| formula | space group | case | functional | remark | result | experiment |
|---|---|---|---|---|---|---|
| MgZn4S4Se | R3m | (11-20) surface, 3.9 Å film | PBE | - | avg. NN distance rNN 2.293 Å; extent of the slab's atomic coordinates along the surface normal 2.806 Å; minimum interatomic distance 2.262 Å | - |
| ordered Sn0.5Ge0.5Se | Pmc21, #26 | ultrathin sheet, 3-layer stack | HSE06@PBE | doubtful | ionization potential 5.0 eV | - |
| YInSSe2 | R3m, #160 | ultrathin sheet, 3-layer stack | PBE+D3(BJ) | doubtful | ionization potential 6.9 eV | - |
| Ru2Ni(11-20) | P-3m1, #164 | 5.3 Å thick film | PBEsol | - | surface formation energy 3.0 J/m² | - |
| Zn6P3BrCl2 | P31m, #157 | - | PET-OMat-S+D3(BJ) (machine-learned potential) | - | V/N 23 Å^3/atom | - |
| BaAl4 | I4/mmm, #139 | - | PBE | - | density of electronic states g(E) within roughly 0.4 eV on either side of the Fermi level 0.280 states/eV per atom | - |
| PbSnTe2(110) | P4/mmm, #123 | 6.4 Å thick film | r2SCAN | - | ionization potential 4.3 eV | - |
| Ga2AlAs3 | Pm, #6 | - | PBEsol | - | V/N 23 Å^3/atom | - |
| W2MoVS8 | Pmm2, #25 | Re-for-W substitution (Re_W) (site 1 of 2), 1/4 substitution | MACE-MPA-0 (machine-learned potential) | doubtful: it includes the strain energy of another functional's geometry | ΔE_sub 1.5 eV | - |
| orthorhombic PtSi | - | - | PBE | doubtful: it includes the strain energy of another functional's geometry | formation enthalpy -0.7 eV atom⁻¹ | formation enthalpy = -0.62 eV/atom (298.15 K) |
| RuPt | P-6m2 | (11-20) surface, 6.8 Å film | PBEsol | - | calculated bandgap 0.0 eV | - |
| TaNbCTe | Imm2, #44 | - | PBE | - | average vF 3.603 10⁵ m/s; GH 89.46 GPa; Young's modulus E in the Hill approximation 223.8 GPa; VRH Poisson's ratio 0.251; longitudinal wave velocity of the polycrystalline aggregate 5.097 km/s; vt (polycrystal) 2.941 km/s | - |
| LaScTiBiO6 | Pm, #6 | - | PBEsol | - | formation enthalpy -2.9 eV atom⁻¹ | - |
| Al5BP6 | Cm, #8 | neutral H in an interstitial position (H_i), 36-atom cell, chemical potentials of the pure elements | PBE | - | ΔEf 0.2 eV | - |
| TaNbO5(010) | P21/m, #11 | 7.7 Å thick film | HSE06@PBE | - | electron affinity 3.3 eV | - |
| PdNiGeSi(010) | Pmc21, #26 | 12.1 Å thick film | PBEsol | doubtful: it includes the strain energy of another functional's geometry | surface formation energy 1.8 J/m² | - |
| chalcopyrite CuInS2 | I-42d | Co substituting for Cu, 1 in 8 | PBEsol | - | unit cell dimension a 5.497 Å; lattice constant c 10.98 Å; average distance from the dopant site to its 4 nearest neighbors 2.208 Å; ΔV/V (per-atom volumes) -0.137 % | - |
| NaZn2Ga2(100) | I4/mmm, #139 | 5.9 Å thick film | PBEsol | - | work function φ 3.3 eV | - |
| Ca2PtZn(010) | Amm2, #38 | 4.2 Å thick film | PBE | - | work function φ 2.7 eV | - |
| Ca2N | R-3m | C substituting for N, 8.33% C | PBE | - | density of electronic states g(E) within roughly 0.4 eV on either side of the Fermi level 0.329 states/eV per atom | - |
| WCrGe2Si2(010) | Amm2, #38 | 4.6 Å thick film | r2SCAN | doubtful | surface formation energy 1.9 J/m² | - |
| PtPdGeSi | Pmc21, #26 | - | SevenNet-l3i5 (machine-learned potential) | - | lowest q = 0 optical phonon frequency ν_opt (minus sign if imaginary) 42.36 cm^-1 | - |
| SnSi2C3(100) | Imm2, #44 | 8.1 Å thick film | LDA | - | electron affinity 5.1 eV | - |
| Ta2N(10-10) | P-3m1, #164 | 13.4 Å thick film | PET-OMat-S (machine-learned potential) | - | surface formation energy 2.7 J/m² | - |